h-BN-type MgO, +0.75% uniaxial strain along [0001] | GGA-PBE | mean atomic volume 11.4 Å³/atom; vs experimental value: unstrained MgO (Fm-3m): volume = 9.35 Å³/atom (300 K, diffraction)
InAlO3 [R3c], +1% biaxial strain in the (0001) plane | PET-OMat-S (machine-learned potential) | mean atomic volume 10.7 Å³/atom
cubic ordered AlSb0.25As0.75 [P-43m], -0.75% biaxial strain in the (001) plane | LDA+SOC | mean atomic volume 23.6 Å³/atom
monoclinic TaNb2AsP2 [Cm], +2% uniaxial strain along [100] | PET-OMat-S (machine-learned potential) | mean atomic volume 16.8 Å³/atom
tetragonal MgCuNCl [I-4m2] | GGA-PBEsol | mean atomic volume 13.3 Å³/atom
monoclinic K2TaNbO6 [Pm] | r2SCAN+D3(BJ)-ATM | mean atomic volume 12.8 Å³/atom
monoclinic PbGe5 [C2/m], -1.5% uniaxial strain along [100] | WC | mean atomic volume 25.9 Å³/atom
Fe3PdN [Pm-3m], +3% biaxial strain in the (001) plane | GGA-PBEsol | mean atomic volume 11.4 Å³/atom